C3H5N7O5 (P21): calculated and measured properties

Volume: calculated: r2SCAN+rVV10 9.43 Å³/atom | expt.: 9.74 Å³/atom (90 K, diffraction)